First-principles data

According to DFT-PBE, ordered Sc0.8Al0.2N (R-3m, No. 166) (-1.2% biaxial strain in the (0001) plane) has an a of 3.100 angstrom, a lattice constant c of 38.44 angstrom, a calculated density of 4.313 g/cm3, a mean nearest-neighbour (NN) spacing of 2.191 angstrom, a shortest Al nearest-neighbour distance of 2.118 angstrom and a longest Al bond length in the first coordination shell of 2.118 angstrom.

According to DFT-PBE, Co1 La2 Pt1 Si2 (Pmmn, No. 59) has an a of 4.275 angstrom, a b-axis lattice constant of 14.67 angstrom and a lattice constant c of 7.929 angstrom.

At the DFT-PBEsol level, K3TaO8 (I-42m) shows an a of 6.782 angstrom, a lattice constant c of 7.775 angstrom, a calculated density of 3.958 g/cm3 and a mean nearest-neighbour (NN) spacing of 1.837 angstrom. When K3TaO8 (I-42m) is measured, a = 6.8 Å (powder X-ray diffraction).

At the DFT-PBEsol level, ferroelectric LiNbO3 (-1.6% uniaxial strain along [0001]) shows an a of 5.156 angstrom, a lattice constant c of 13.59 angstrom, a calculated density of 4.708 g/cm3, a mean nearest-neighbour (NN) spacing of 1.918 angstrom, a shortest Nb nearest-neighbour distance of 1.885 angstrom and a longest Nb bond length in the first coordination shell of 2.099 angstrom. Experimentally, unstrained LiNbO3 (R3c) has a density of 4.7 g/cm³ (single crystal, Li-deficient). Experimentally, unstrained LiNbO3 (trigonal, R3c) has a = 5.148 Å (single crystal).

According to DFT-PBE, As2 Cd1 Pb1 (P-4m2, No. 115) (at 8 GPa) has an a of 4.280 angstrom, a lattice constant c of 5.934 angstrom, a calculated density of 7.173 g/cm3, a mean nearest-neighbour (NN) spacing of 2.578 angstrom, a shortest As nearest-neighbour distance of 2.550 angstrom and a longest As bond length in the first coordination shell of 2.660 angstrom.

According to rev-vdW-DF2, BiFeO3 (P4mm) (at 1 GPa) has an a of 3.708 angstrom, a lattice constant c of 4.711 angstrom, a calculated density of 8.019 g/cm3, a mean nearest-neighbour (NN) spacing of 1.993 angstrom, a shortest O nearest-neighbour distance of 1.855 angstrom and a longest O bond length in the first coordination shell of 1.962 angstrom. When BiFeO3 (R3c) at ambient pressure is measured, the density is 8.31 g/cm³ (polycrystal, pycnometer).

At the DFT (LDA) level, a 2D sheet of Ge1 Se1 shows an a of 3.910 angstrom, a b-axis lattice constant of 4.018 angstrom, a mean nearest-neighbour (NN) spacing of 2.490 angstrom, a geometric thickness (center to center of the outermost atoms) of 2.622 angstrom, a shortest Ge nearest-neighbour distance of 2.490 angstrom and a longest Ge bond length in the first coordination shell of 2.645 angstrom.

At the DFT-r2SCAN level, C1 Hf1 N2 Nb2 (P3m1, No. 156) (-1% biaxial strain in the (11-20) plane) shows an a of 3.150 angstrom, a lattice constant c of 7.666 angstrom, a calculated density of 10.11 g/cm3, a mean nearest-neighbour (NN) spacing of 2.203 angstrom, a shortest N nearest-neighbour distance of 2.175 angstrom and a longest N bond length in the first coordination shell of 2.257 angstrom.